Simulation summary

DFT (LDA) gives monoclinic Ta4Ru2N3 in C2/m, monoclinic (remark: doubtful: it includes the strain energy of another functional's geometry) a ΔH_f of -0.82 eV per atom.
RPBE gives rhombohedral ordered CdSe0.5Te0.5 in R3m, rhombohedral a mean atomic volume of 34.1 A^3/atom.
vdW-DF gives monoclinic Li3Sn2Bi2 in C2/m, monoclinic a mean atomic volume of 27.1 A^3/atom.
PET-OMAD-S+D3(BJ) (machine-learned potential) predicts that Cs2Ba2Cl3I3 in Pmmm has a ΔH_f of -2.10 eV per atom.
DFT-PBE predicts that Li4SrSe2I2 in P4/mmm (-1% uniaxial strain along [110]) has a calculated bandgap energy of 2.06 eV.
PBEsol+D3(BJ) gives wurtzite GaN in P63mc a mean high-frequency relative permittivity of 5.896 and a zero-frequency electronic refractive index (directional average) of 2.428. When it is measured, the electronic permittivity is 5.47 (from refractive index squared) and the refractive index is 2.5 (wurtzite, 298 K, near band gap energy).
LAK gives Mg3ZnO4 in Pm-3m (remark: doubtful: it includes the strain energy of another functional's geometry) a relative total energy (R-3m phase taken as zero) of 0.32 meV per atom.
DFT-PBEsol predicts that tetragonal Li3SbO4 in I4/mmm, tetragonal ((001) biaxial strain, ε = +2.4%) has an energy difference ΔE with respect to the unstrained lattice of 9.434 meV per atom and an average of the two in-plane principal stresses (tension taken as positive) of 6.888 GPa.
DFT-PBEsol gives orthorhombic LiAg3O2 in Ibam, orthorhombic a mean atomic volume of 13.6 A^3/atom. In the lab, LiAg3O2 (Ibam) shows a volume of 14.10 Å³/atom (diffraction).
DFT-PBEsol predicts that layered hexagonal AlN has a mean high-frequency relative permittivity of 4.667, a zero-frequency electronic refractive index (directional average) of 2.160 and a birefringence Δn (n_e − n_o) of 0.101. Experimentally, AlN (P63mc) has an electronic permittivity of 4.6. Experimentally, AlN (wurtzite, P63mc) has a refractive index of 2.25 (at 400 nm).
PET-OMat-S (machine-learned potential) predicts that trigonal Pb2CdS2Se in P-3m1, trigonal has a ΔH_f of -0.52 eV per atom.
vdW-DF-cx gives orthorhombic YRe2SiC in Cmcm, orthorhombic (+1.5% axial strain in the [001] direction) an electronic density of states near the Fermi level (within about 0.2 eV) of 0.474 states/eV per atom.
SevenNet-0 (machine-learned potential) gives a free-standing 2D crystal of LuTaS2Se2 (ε_biax = +1% in plane) an energy difference ΔE with respect to the unstrained lattice of 1.487 meV per atom and an average in-plane stress σ_2D (+ tensile, − compressive) of 0.569 N/m.
DFT-PBE predicts that thortveitite-type In2Si2O7 has an avg. NN distance at the In site (6 neighbors) of 2.203 Å.
rSCAN predicts that tetragonal K2SnCl6 (-1.5% axial strain in the [001] direction) has a calculated bandgap energy of 3.12 eV.
DFT-PBE gives Si2CN4 in Aea2 (+1% biaxial strain in the (001) plane) a lattice constant a of 5.583 Å, a length of lattice vector b of 14.15 Å, a c-axis length of 4.870 Å, a crystallographic density D_x of 2.145 g/cm^3, an average nearest-neighbor distance ⟨d_NN⟩ of 1.507 Å and a minimum distance from Si to its nearest neighbors of 1.711 Å. In experiments on Si2CN4 (Aea2), a = 5.44, b = 13.58, c = 4.81 Å (powder, diffraction, on the paper's own axes).
DFT-r2SCAN predicts that trigonal MgZn2O3 in P3m1, trigonal (with the lattice vectors of CdZn2O3) has a calculated E_g^dir of 1.525 eV. Experimentally, MgZn2O3 (alloy, P63mc) has a band gap of 3.99 eV (film, optical transmission).
DFT-PBEsol predicts that M'-YTaO4 ((001) biaxial strain, ε = -1.2%) has a largest Y–ligand distance in the first coordination shell of 2.444 Å and a strain perpendicular to the (001) plane of 0.827 %.
DFT-r2SCAN predicts that monoclinic MgSnSi2O7 in C2, monoclinic (remark: doubtful) has a hole conductivity effective mass (directional harmonic mean) of 2.540 mₑ.
DFT-PBEsol gives cubic CsGeI3 a compression modulus of 21 GPa.
DFT-PBE predicts that NiAs-type CrSb in P63/mmc (spins alternating (10-10) planes) has a mean atomic volume of 20.5 A^3/atom. Experiment gives CrSb (P63/mmc) a volume of 19.88 Å³/atom (diffraction).
DFT-PBEsol predicts that trigonal La3AlO6 in P3m1, trigonal has a mean atomic volume of 14.4 A^3/atom.
DFT-PBEsol gives orthorhombic HfTiN in Cmmm, orthorhombic an electronic density of states near the Fermi level (within about 0.2 eV) of 0.457 states/eV per atom.
DFT-HSE06 gives Ge3Si5 in Cmm2 a calculated E_g^dir of 0.982 eV.